DFT results

MnSn2 (I4/mcm)
functional: B3LYP
remark: in its own antiferromagnetic order
total magnetic moment per atom: 0.00 μB/atom

FeB-type TiB
functional: r2SCAN-L
unit cell dimension a: 6.100 Å
lattice parameter b: 3.044 Å
lattice constant c: 4.555 Å
experiment: a = 6.12, b = 3.06, c = 4.56 Å (diffraction, on the paper's own axes)